We ran PBEsol on tetragonal B3N2P (I-4m2) ((110) biaxial strain, ε_∥ = +1.5%, ε_⊥ = 0) and found that its energy relative to the unstrained structure is 7.120 meV/atom and its average in-plane stress (σ_xx + σ_yy)/2 (tensile > 0) is 9.867 GPa. We ran r2SCAN+rVV10 on triclinic Cu3Nb2Ni3Ru3Ta (P-1) and found that its formation energy from the elements is -0.19 eV atom⁻¹. We ran MACE-MPA-0+D3(BJ) (machine-learned potential) on tetragonal AsKP2Zn4 (P4/mmm) and found that its B_0 is 48 GPa. When monoclinic La4Sc2O9 (lanthanum scandium oxide) (Cm) is calculated with HSE12s, the theoretical band gap is 4.84 eV. We ran PBEsol on NaRhTe2 (R3m) and found that its B_0 is 46 GPa. We ran HSE06 on trigonal AsGa4P2Sb (P3m1) and found that its theoretical band gap is 0.34 eV. When tetragonal BrIO2Y2 (P4mm) is calculated with N12-SX, the theoretical band gap is 4.55 eV. We ran r2SCAN+SOC on tetragonal TiZrV2Si2 (titanium zirconium vanadium silicide) (I4mm) and found that its DOS within ~0.2 eV of E_F is 0.516 states/eV per atom. We ran PET-MAD-S 1.6 (machine-learned potential) on In3Ga4P4As3 (R3m) (remark: without LO-TO splitting) and found that its highest phonon wavenumber at q = 0 (without LO–TO splitting) is 366 1/cm. When monoclinic AlO4P (P21) is calculated with HSE06+BSE, the ground-state direct-exciton binding energy is 1.496 eV and the real part of the complex refractive index at 589 nm with excitonic effects is 1.524. When AlO4P (berlinite) is measured, the refractive index is 1.529 (at 589 nm, single tabulated index). When orthorhombic Mg4MnSe2Te3 (Imm2) (using the Cd4MnSe2Te3 cell parameters) is calculated with LDA, the total magnetic moment per atom is 0.50 μ_B/atom. When rhombohedral NaPt2S3 (sodium platinum sulfide) (R-3m) is calculated with vdW-DF2, the atomic volume is 22.2 Å³/atom. When monoclinic intermetallic CaLaPt4 (C2/m) is calculated with r2SCAN+SOC, the atomic volume is 22.3 Å³/atom. We ran PBEsol on rhombohedral CaCd2Zn2Se5 (calcium cadmium zinc selenide) (R3m) and found that its electron effective mass m* is 0.09 m_0. We ran r2SCAN on hexagonal intermetallic LaPd3Au2 (P6/mmm) and found that its DOS within ~0.2 eV of E_F is 0.357 states/eV per atom, its direction-averaged Drude plasma frequency is 4.230 eV, its ω_p (basal plane) is 3.128 eV, its Drude plasma frequency for light polarized along c is 5.841 eV, its ρ_0λ averaged over transport directions is 17.38 10⁻¹⁶ Ω m² and its basal-plane ρλ is 25.17 10⁻¹⁶ Ω m². We ran r2SCAN on rhombohedral AlAs3In4Sb2 (R3m) and found that its DOS within ~0.2 eV of E_F is 0.030 states/eV per atom. We ran TM on Cs2K2BeAs2 (R-3m) and found that its theoretical band gap is 0.77 eV. We ran rSCAN on tetragonal NaCdP (sodium cadmium phosphide) (P4/nmm) and found that its harmonic average of the effective mass of holes over crystal directions is 0.201 m_0. We ran r2SCAN+D3(BJ) on CsCl-type BaTe and found that its atomic volume is 37.6 Å³/atom. In experiments on BaTe (Fm-3m), the volume is 42.62 Å³/atom (diffraction). We ran EV93 on orthorhombic ZnV2O6 (zinc vanadium oxide) (Amm2) and found that its electron effective mass m* is 1.83 m_0. When cubic intermetallic W2MnRu (Fm-3m) is calculated with PET-OMat-S (machine-learned potential) (remark: without LO-TO splitting), the highest phonon wavenumber at q = 0 (without LO–TO splitting) is 124 1/cm. When rhombohedral CsNbO3 (cesium niobium oxide) (R3m) is calculated with HSE06, the formation energy from the elements is -2.37 eV atom⁻¹. We ran rSCAN on orthorhombic intermetallic Ca2PdAu (Amm2) and found that its formation energy from the elements is -0.78 eV atom⁻¹. When scheelite-type CaMoO4 (I41/a) is calculated with DD-r2SCANH, the theoretical band gap is 6.09 eV. Measurements on it find a band gap of 4.76 eV (single crystal, optical absorption edge).